DFT results

## V₂TeO₆ in P4₂/mnm
PBE+U results
magnetic moment per atom: 0.00 μB/atom

## VHfO₄ in I4̄m2
RPBE+U results
magnetic moment per atom: 0.17 μB/atom

## GaNiMg₂Na₂ in Fmmm
DFT (PBE) results
magnetic moment per atom: 0.00 μB/atom

## Cr₃MnLi₂O₈ in P6₃mc, in the Li₂MnV₃O₈ lattice
DFT (r2SCAN) results
magnetic moment per atom: 0.79 μB/atom

## TiAu2 in I4/mmm, +1.6% biaxial strain in the (001) plane, other dimensions held
DFT (PBEsol) results
magnetic moment per atom: 0.10 μB/atom

## cobalt monoaluminide in R3̄m, -1.5% [112̄0] uniaxial strain
DFT (PBEsol) results
magnetic moment per atom: 0.31 μB/atom

## CoFe₃ in Pm3̄m
DFT (PBE) results
magnetic moment per atom: 2.32 μB/atom
measured: Fe0.75Co0.25 (alloy, Im-3m): saturation moment per atom 2.45 μB (magnetization)

## Ru2PtNi9 in P4/mmm
DFT (PBE) results
magnetic moment per atom: 0.64 μB/atom

## Mn₄V₃MgO₁₂ in R3̄
PBE+U results
magnetic moment per atom: 1.05 μB/atom

## spinel Fe₂NiS₄
DFT (PBEsol) results
magnetic moment per atom: 0.26 μB/atom

## NiPtCoFe in P4mm
DFT (PBE) results
magnetic moment per atom: 1.41 μB/atom
measured: NiPtCoFe (alloy, Fm-3m): saturation moment per atom 1.452 μB (50 K, isothermal magnetization)

## Co in Fm-3m
DFT (PBE) results
magnetic moment per atom: 1.66 μB/atom
measured: saturation moment per atom 1.7 μB (close-packed cubic)